- Ta2MoN2 (No. 139): DFT (r2SCAN) mass per unit volume 13.77 g cm⁻³, formation energy with respect to competing phases 64 meV atom⁻¹, cohesion energy 7.25 eV atom⁻¹, total DOS at the Fermi energy 0.31 per eV per atom
- LiTi2O4 (No. 2), (112) face, on: anion: r²SCAN+U adsorption energy of atomic hydrogen on a surface anion 0.30 eV
- Gd12Ta3PO28 (No. 12): DFT (r2SCAN) (remark: the magnetic order is undecided) maximum atomic magnetic moment μ_max 6.87 μB, spontaneous magnetization 0.00 T, energy of the lowest non-ferromagnetic order relative to the ferromagnetic state -3 meV per magnetic atom
- Sc2W3O12 (Pbcn), neutral W vacancy, W-rich: DFT (r2SCAN) formation enthalpy 13.02 eV
- Ca3SbBO3 (No. 194): G0W0 with the Bethe-Salpeter equation (from r²SCAN) (remark: estimated for the indirect exciton, with the direct one at 3.42 eV) calculated optical energy gap from BSE on top of G0W0 3.20 eV
- Sr3Mn2O7 (No. 139): DFT (r2SCAN) average volume per atom 12.0 Å³/atom
- stannite Cu2CdSnSe4 (I-42m): r²SCAN+rVV10 degree of elongation of the equilibrium particle shape 1, degree of flatness of the equilibrium particle shape 1.38, proportion of the equilibrium particle surface occupied by the dominant facet type 25 %, Wulff-shape surface energy Σγ_hkl A_hkl/ΣA_hkl 0.542 J/m², formation energy of a 5 nm nanoparticle -0.330 eV atom⁻¹, sphericity of the equilibrium crystal shape 0.94
- V4Si4O13 (P-1): r²SCAN+U mass per unit volume 3.68 g cm⁻³, formation energy with respect to competing phases 78 meV atom⁻¹
- Ti7NbN8 (No. 225): r²SCAN+rVV10 B_0 306 GPa
- Y3BiS6 (P21/m), Cl on S's site: the study of a defect in HSE06 (with r²SCAN's lattice and size correction) E_A − E_VBM of the defect (HSE06) 2.15 eV, distance of the deepest charge transition level from the closer band edge, calculated with HSE06 0.47 eV, HSE06 dopant donor ionization energy E_C − E_D 0.47 eV
- BaPdGe (No. 198), (110) face: DFT (r2SCAN) (remark: on (110), nearest to Pd) energy barrier for dissociating gaseous H2 on the surface (r²SCAN) 0.06 eV
- Hf2CoAl3 (No. 166): DFT (r2SCAN) heat of formation -0.51 eV atom⁻¹
- Sc2BiTe (No. 57), (211) face: r²SCAN+rVV10 surface energy per unit area 0.99 J/m²
- ordered Mg0.0625Zn0.9375TiO3 (No. 146): HSEsol heat of formation -2.62 eV atom⁻¹
- Zn3Al2Te6 (No. 5): DFT (r2SCAN) shear elastic modulus 22 GPa, Young's modulus (Y) 56 GPa
- Li2CdGeS4 (No. 31): hybrid DFT (HSE06) calculated E_gap 3.50 eV [observed: optical gap = 3.1 eV (at an unstated temperature, by diffuse reflectance)]
- KLaSi(CN2)4 (No. 18): DD-r²SCANH with spin-orbit coupling calculated E_gap 6.85 eV
- Ni2AsTe2 (No. 194): r²SCAN+rVV10 heat of formation -0.26 eV atom⁻¹
- Rb2Ga2B2P4O16(OH)2 (No. 1): DFT (r2SCAN) magnetic moment 0.00 μB/atom
- Mg2ScO3 (No. 71): DFT (r2SCAN) shear elastic modulus 118 GPa, Young's modulus (Y) 285 GPa
- In2MoO6 (P42/mnm), (110) surface: r²SCAN+rVV10 surface energy per unit area 0.96 J/m²
- Sr2AuN (No. 63): DFT (r2SCAN) average volume per atom 23.5 Å³/atom [observed: volume = 23.61 Å³/atom (diffraction)]
- MnIr2 (Cmmm), (511) surface: DFT (r2SCAN) work function 4.83 eV
- Sr3GeO5 (No. 130): DFT (r2SCAN) ε_∞ (r2SCAN) 3.31
- Li2BaTe2 (Pnma): DD-RSH-CAM with spin-orbit coupling offset of the lowest direct gap above the band gap calculated with DD-RSH-CAM 0.00 eV
- Zn16Ta7SbN24 (Pm): r²SCANh calculated band gap including spin-orbit coupling 3.11 eV, mass per unit volume 7.61 g cm⁻³, formation energy with respect to competing phases 11 meV atom⁻¹
- CaNiAl4 (No. 63), (150) face, non-spin-polarized: DFT (r2SCAN) surface energy per unit area 1.32 J/m²
- B20 PdAl: DFT (r2SCAN) mean formation energy of a set of vacancies 1.69 eV
- La7YAl8O24 (No. 221): hybrid DFT (HSE06) calculated band gap including spin-orbit coupling 4.80 eV, mass per unit volume 6.46 g cm⁻³, formation energy with respect to competing phases 23 meV atom⁻¹
- Y8C3O2 (C2/m): DFT (LDA) mass per unit volume 5.36 g cm⁻³, formation energy with respect to competing phases 27 meV atom⁻¹, total DOS at the Fermi energy 0.66 per eV per atom
- Pd2CuAl4 (P4/mmm): DFT (r2SCAN) heat of formation -0.60 eV atom⁻¹
- Sc2Ni12P7 (No. 174), (12-31) face, non-spin-polarized: DFT (r2SCAN) surface energy per unit area 1.43 J/m²